Simulation summary

At the r²SCAN+rVV10 level, famatinite-type Cu3AsSe4 shows a volume of 21.1 Å³/atom.

According to DFT-HSE06, Ag3Rb3P2 (No. 166) has a computed smallest direct band-gap energy Eg,dir of 2.09 eV.

At the r²SCAN+U+rVV10 level, Fe3Cl8 (No. 152) shows a magnetization M of 0.00 μB per atom.

According to DFT-r2SCAN, Zn2CoZr3 (No. 123) has a max. atomic moment of 1.63 Bohr magnetons, a saturation magnetic polarisation Js of 0.00 T, an abs(P(EF)) of 0.0 % and an energy by which FM order is favored over the best competing order of -13 meV per magnetic atom.

According to r²SCAN+D3, sodium hydroxide (NaOH) (No. 99) has a volume of 10.3 Å³/atom. Experiment gives NaOH (P21/m) a volume of 10.98 Å³/atom (diffraction).

According to DFT-HSE06, AlMgNaO3 (No. 12) has a computed E_gap of 6.55 eV.

According to DFT-PBE, β-RuP4 (P-1) has a computed E_gap of 1.06 eV. When it is measured, the band gap is 0.64 eV (h, triclinic, powder, 400 to 550 K, thermal gap, twice the resistivity activation energy, resistivity vs temperature).

At the r²SCAN+rVV10 level, Ba2ThS6 (I41/amd) shows an E_form of -1.93 eV per atom.

At the DFT-HSE06 level, Na2ThF6 (P321) shows a computed smallest direct band-gap energy Eg,dir of 9.17 eV.

At the r²SCAN+U level, orthorhombic VCaO3 (No. 62) shows a magnetization M of 0.00 μB per atom.

At the r²SCAN+U+rVV10 level, CrMgO3 (No. 7) shows a density of 4.33 g/cc.

At the r²SCAN+rVV10 level, TaAgTl2Te4 (No. 121) shows a density of 7.93 g/cc and a cohesive energy Ec of 3.58 eV per atom.

According to DFT-r2SCAN, NaTi3TeS4 (P21/m) has an E_form of -1.48 eV per atom.

According to r²SCAN+rVV10, α′-V2NaO5 has a magnetization M of 0.00 μB per atom.

At the DFT-r2SCAN level, CuBaS2 (No. 64) shows a density of 5.05 g/cc, a signed distance to the hull of all other phases (positive above) of 83 meV per atom and a cohesive energy Ec of 4.24 eV per atom.

According to DFT-r2SCAN, stannite SnHgCu2Te4 has a density of 6.56 g/cc, a signed distance to the hull of all other phases (positive above) of 0 meV per atom, a cohesive energy Ec of 2.76 eV per atom and a density of states at the Fermi level of 0.028 per eV per atom. Experiment gives it a density of 6.81 g/cm³ (tetragonal, calculated from X-ray cell).

At the DFT-r2SCAN level, Ni3Ca2Si5 (No. 72) shows a magnetization M of 0.00 μB per atom.

According to DFT-r2SCAN, La2Co2O5 (I-42m) has a max. AM spin splitting of 0.37 eV, a mean altermagnetic band splitting of 0.059 eV and an energy of the lowest non-altermagnetic order relative to the lowest altermagnetic order of 16.1 meV per magnetic atom.

At the DFT-r2SCAN level, Sn2RhCo2 (No. 26) shows a volume of 16.0 Å³/atom.

According to r²SCAN+rVV10, Cr2MnTl2O6 (No. 14) has a density of 7.68 g/cc, a signed distance to the hull of all other phases (positive above) of 0 meV per atom and a cohesive energy Ec of 4.89 eV per atom.

According to r²SCAN+rVV10, Al4Zn2Cu2Te9 (No. 5) has a volume of 28.6 Å³/atom.

According to DFT-HSE06, AuCs3O3 (No. 2) has a computed smallest direct band-gap energy Eg,dir of 3.42 eV and a density of 6.17 g/cc.

At the r²SCAN+rVV10 level, ScF3 (P63/mmc) (no spin) shows a density of 2.79 g/cc and a cohesive energy Ec of 5.70 eV per atom. In the lab, ScF3 (Pm-3m) shows a cohesive energy of 5.86 eV per atom (heats of formation). In the lab, ScF3 (rhombohedral) shows a density of 2.5 g/cm³.

At the DFT-r2SCAN level, TlMnAs (No. 129) shows a density of 7.52 g/cc, a signed distance to the hull of all other phases (positive above) of -11 meV per atom, a cohesive energy Ec of 3.04 eV per atom and a density of states at the Fermi level of 0.09 per eV per atom.